formula & space group & system & experimental value & functional & remark & highest zone-center phonon [cm⁻¹] \\
\hline
γ-CuBr & #216 & uniaxially strained by +1.6% along [110] & unstrained CuBr (F-43m): highest zone-centre phonon = 138 cm⁻¹ (single crystal, 80 K, Raman) & GFN1-xTB (tight binding) & without LO-TO splitting & 169 \\
BiSbSeTe2 & - & ultrathin sheet & - & DFT-PBE & without LO-TO splitting & 173 \\
ordered In0.5Ga0.5Se & #160 & - & - & SevenNet-l3i5+D3(BJ) (machine-learned potential) & without LO-TO splitting & 260 \\
Nb2CGe MAX phase & P63/mmc & - & - & DFT-PBEsol & without LO-TO splitting & 634 \\
ordered TaAs0.5P0.5 & #187 & uniaxially strained by +1% along [11-20] & - & SevenNet-0 (machine-learned potential) & without LO-TO splitting & 300 \\
SrS & #225 & lattice parameters set to CaS values & unstrained SrS (NaCl type, Fm-3m): zone-centre TO phonon = 194 cm⁻¹ & DFT-PBEsol & without LO-TO splitting & 256 \\
Pb2SSe & P4/nmm & - & - & rVV10 & without LO-TO splitting & 177 \\
GeSSe & #156 & -1.6% (0001) biaxial strain & - & PBE+D3(BJ) & without LO-TO splitting & 360 \\
Nb2O5 & #55 & uniaxially strained by -0.5% along [010] & unstrained Nb2O5 (H, P2/m): highest zone-centre phonon = 995 cm⁻¹ (298 K) & DFT-PBEsol & without LO-TO splitting & 985 \\
TaBiSr2O6 & #148 & - & - & SevenNet-0 (machine-learned potential) & without LO-TO splitting & 727 \\
Sn2AlGaMn2 & #99 & - & - & MACE-MPA-0 (machine-learned potential) & without LO-TO splitting & 241 \\
MoSSe & - & ultrathin sheet, biaxially strained in plane by +1% & - & CHGNet 0.3.0 (machine-learned potential) & without LO-TO splitting & 364 \\
PtPdCo2 & C2/m & - & - & MACE-MPA-0 (machine-learned potential) & without LO-TO splitting & 214 \\
In2GaAlO6 & R3 & - & - & SevenNet-0 (machine-learned potential) & without LO-TO splitting & 626 \\
ordered Ta0.25Nb0.75O2 & #47 & - & - & MACE-MPA-0 (machine-learned potential) & without LO-TO splitting & 608 \\